Computed values

Task: estimate the LAK result for fluorite-type nickel disilicide.
Answer: average volume per atom 13.3 A^3/atom
When it is measured, the volume is 13.17 Å³/atom (diffraction).

Q: What does SevenNet-l3i5 (machine-learned potential) give for Fe3Li3Se4 (Cm) (-4.5% biaxial strain in the (001) plane) (remark: doubtful: it relaxed to a cell whose proportions differ from the given one's by over 8%)?
A: The average volume per atom is 19.0 A^3/atom.

Task: estimate the Stillinger-Weber (force field) result for Cd3ZnSe4 (P3m1, no. 156) (biaxial ε∥ = -2.25%, (0001) plane).
Answer: average volume per atom 25.5 A^3/atom

Q: What does SCAN give for PbGeO4 (Cmmm)?
A: The average volume per atom is 11.6 A^3/atom.

Task: estimate the WC result for Au2ZnSiS4 (I-42m).
Answer: average volume per atom 20.4 A^3/atom

Q: What does DFT-PBE give for LiNi6Si4 (R-3m, no. 166)?
A: The average volume per atom is 11.6 A^3/atom.

Q: What does PET-OMAD-S (machine-learned potential) give for In3AlP4 (R3m, no. 160) (biaxial ε∥ = -1%, (0001) plane)?
A: The average volume per atom is 23.8 A^3/atom.

Task: estimate the DFT-r2SCAN result for defect chalcopyrite zinc thiogallate.
Answer: average volume per atom 20.9 A^3/atom

Task: estimate the vdW-DF-cx result for Ir2PdNiGe4 (Pm, no. 6).
Answer: average volume per atom 15.4 A^3/atom

Q: What does GFN1-xTB (tight binding) give for Ti5CN4 (R-3m, no. 166) (biaxial ε∥ = -3%, (11-20) plane)?
A: The average volume per atom is 9.0 A^3/atom.

Q: What does DFT-PBE give for ZrNbN2 (P4/mmm, no. 123)?
A: The average volume per atom is 11.4 A^3/atom.

Q: What does DFT-PBEsol give for IrPb (R-3m, no. 166)?
A: The average volume per atom is 19.2 A^3/atom.
In the lab, IrPb (P63/mmc) shows a volume of 19.21 Å³/atom (diffraction).

Q: What does PET-OMat-S (machine-learned potential) give for ferroelectric orthorhombic hafnium dioxide?
A: The average volume per atom is 11.2 A^3/atom.
As measured, HfO2 (P21/c) has a volume of 11.53 Å³/atom (diffraction).

Q: What does DFT-PBE give for CsLiCuF4 (P4/mmm, no. 123)?
A: The average volume per atom is 16.7 A^3/atom.

Q: What does DFT-PBE give for cuprous chloride (I41/amd, no. 141) (uniaxial [100] strain of +0.8%)?
A: The average volume per atom is 23.5 A^3/atom.
Experiment gives unstrained CuCl (P63mc) a volume of 21.25 Å³/atom (diffraction).

Q: What does PBE+D4 give for CaCu5 (F-43m, no. 216)?
A: The average volume per atom is 14.3 A^3/atom.

Q: What does SevenNet-0 (machine-learned potential) give for TiO2-II (Pbcn)?
A: The average volume per atom is 10.5 A^3/atom.
Measurements on TiO2 (P42/mnm) find a volume of 10.41 Å³/atom (diffraction).

Task: estimate the DFT-PBE result for marcasite-type RuAs2 (Pnnm) (at 4 GPa).
Answer: average volume per atom 16.9 A^3/atom
Experimentally, RuAs2 (Pnnm) at ambient pressure has a volume of 16.61 Å³/atom (diffraction).

Q: What does PET-MAD-S 1.6 (machine-learned potential) give for Pb3ZrHf2O9 (P4/mmm, no. 123) (external pressure of 5 GPa)?
A: The average volume per atom is 13.8 A^3/atom.

Task: estimate the PBE+D3(BJ) result for ZnSnN2 (R3m).
Answer: average volume per atom 13.7 A^3/atom

Q: What does DFT-PBE give for FeGeSi (Ima2)?
A: The average volume per atom is 13.3 A^3/atom.

Task: estimate the DFT-PBE result for Hg4GeS6 (Cc, no. 9) (biaxial ε∥ = +1.5%, (001) plane).
Answer: average volume per atom 25.8 A^3/atom

Task: estimate the rigid-ion Morse (force field) result for MgZn2O3 (I-4m2, no. 119).
Answer: average volume per atom 11.8 A^3/atom

Task: estimate the SCAN result for SrNi2As2 (I4/mmm).
Answer: average volume per atom 17.8 A^3/atom